## B6NP5 (No. 25), +3% biaxial strain in the (001) plane, other dimensions held
r²SCAN+D4 results
hole mass (harmonic mean over directions): 0.287 m_e
median energy of the optical transitions: 6.467 eV

## Ca3RhCu (P21/m), +1.6% biaxial strain in the (100) plane
GGA-PBEsol results
remark: doubtful
density of states within about 0.2 eV of the Fermi level: 0.364 states/eV per atom

## Co4NiRu (No. 12)
r²SCAN results
remark: doubtful: it includes the strain energy of another functional's geometry
formation energy: 0.34 eV per atom

## K2ZrF6 (P-62m), on the lattice of K2UF6
r²SCAN results
theoretical smallest direct gap: 7.089 eV

## okayamalite (B2Ca2O7Si), -2% uniaxial strain along [100]
r²SCAN results
volume: 10.1 Å³ per atom
measured: unstrained B2Ca2O7Si (P-421m): volume = 10.19 Å³/atom (diffraction)

## manganese monogermanide (No. 191), spins alternating (0001) planes
HSE results
volume: 17.5 Å³ per atom

## AgAlHg2S4 (No. 121)
PET-OMat-S (machine-learned potential) results
volume: 24.2 Å³ per atom

## KB2SbO6 (R-3)
SCAN results
volume: 12.5 Å³ per atom
measured: KB2SbO6 (Cc): volume = 12.15 Å³/atom (293 K, diffraction)

## AlB5N4P2 (No. 146), -0.5% biaxial strain in the (0001) plane
GFN1-xTB (tight binding) results
electron effective mass: 0.70 electron masses

## α-cesium perrhenate (No. 141)
GGA-PBEsol results
remark: doubtful
mean distance to the nearest neighbour: 1.968 Å

## Cs2KRbSe6 (Cm)
PET-OMAD-S (machine-learned potential) results
formation energy: -0.82 eV per atom

## copper sulfate (No. 82), on the lattice of AgSO4
r²SCAN results
remark: doubtful: the cells may be in different spin or electronic states, so their differences needn't come from the stated change
theoretical band gap: 1.30 eV

## Pd2Se3 (No. 166), at 3 GPa
LDA results
density of states within about 0.2 eV of the Fermi level: 0.525 states/eV per atom

## Al2O5Pb2 (No. 71)
HSE results
theoretical smallest direct gap: 3.235 eV

## Fe4Ga5Ir (No. 123), on the lattice of Fe4IrAl5
PBEsol+DMFT results
largest lasting moment of a d shell in the paramagnet: 0.695 μB
largest instantaneous moment of a d shell: 1.800 μB
mass enhancement of the quasiparticles: 1.746

## As2Ba2Ca2O (No. 139)
MS-PBEl results
theoretical smallest direct gap: 0.809 eV

## Ca2CrSbO6 (C2/m), spins parallel
optB86b-vdW+U results
volume: 11.8 Å³ per atom

## ZrVSi2O7 (C2), spins alternating (110) planes
mBEEF results
theoretical band gap: 1.62 eV

## PdFe8Pt3 (P2/m)
GGA-PBEsol results
formation energy: -0.05 eV per atom

## RhSn5U (No. 123)
HSE results
density of states within about 0.2 eV of the Fermi level: 0.520 states/eV per atom
spin polarisation near the Fermi level: 19.91 %
largest spin moment on one atom: 2.313 μB

## C6H2B2Br2Se4 (P-1), on the lattice of C6H2B2Cl2Se4
HSE06+D3(BJ) results
remark: doubtful
hole mass (harmonic mean over directions): 2.749 m_e

## K4Mg2SiSn (No. 38)
evGW@r²SCAN results
theoretical smallest direct gap: 1.022 eV

## PbZn4Se5 (I4/mmm)
optPBE-vdW results
density of states within about 0.2 eV of the Fermi level: 0.187 states/eV per atom

## C4H3BrN2 (No. 14)
r²SCAN+D3(BJ) results
lattice constant a: 6.089 Å
lattice constant b: 12.61 Å
lattice constant c: 7.144 Å
density: 2.167 g/cm³
mean distance to the nearest neighbour: 1.245 Å
β of the conventional cell: 117.4 °
measured: a = 6.137 Å (single crystal, 193 K, single-crystal X-ray diffraction, on the paper's own axes)